Within GGA-PBEsol, Mn₂AlGe [I4mm] (-1% uniaxial strain parallel to [110]) is found to have a V/N of 13 Å3/atom.

Pt3Si [Pm-3m] was studied in vdW-DF-cx, where its V/N equals 15 Å3/atom.

Within GGA-PBEsol, 2H-ScCuO₂ [P6₃/mmc] (-2% uniaxial strain parallel to [1-100]) is found to have a V/N of 12 Å3/atom. Experimentally, unstrained ScCuO2 (P63/mmc) has a volume of 12.78 Å³/atom (200 K, diffraction).

Mg2CuAu4 [I4/mmm] was studied in TM, where its V/N equals 17 Å3/atom.

Within GGA-PBEsol, Nb₂AuC [P6₃/mmc] is found to have a V/N of 15 Å3/atom.

ordered KAuSe₁.₅S₀.₅ [Amm2] was studied in GGA-PBEsol, where its V/N equals 26 Å3/atom.

In₂SnS [I-42d] ((001) in-plane biaxial strain of -0.75%) was studied in GGA-PBEsol, where its V/N equals 30 Å3/atom.

ordered ZnS₀.₈Se₀.₂ [R3m] was studied in PBEsol+D3(BJ), where its V/N equals 20 Å3/atom.

Mg₂GeSe₄ [I-42m] was studied in MS-PBEl, where its V/N equals 29 Å3/atom.

Within GGA-PBEsol, CaNi4O8 [R-3m] (+1% biaxial strain in the (0001) plane) is found to have a V/N of 12 Å3/atom.

BaAsO₃ [Fm-3m] was studied in r²SCAN, where its V/N equals 13 Å3/atom.

ZnTe [F-43m] was studied in PET-OMat-S (machine-learned potential), where its V/N equals 30 Å3/atom. As measured, it has a volume of 28.22 Å³/atom (diffraction).

Within HSE, Ba₂As [I4/mmm] is found to have a V/N of 38 Å3/atom. In the lab, Ba2As (I4/mmm) shows a volume of 38.07 Å³/atom (diffraction).

Within OFR2, ordered TaTiGe₀.₅Si₀.₅ [P4mm] is found to have a V/N of 16 Å3/atom.

Within HSE03, MgYAlGe₂ [P3m1] is found to have a V/N of 22 Å3/atom.

Within MACE-MPA-0 (machine-learned potential), IrCd₂ [Fm-3m] is found to have a V/N of 22 Å3/atom.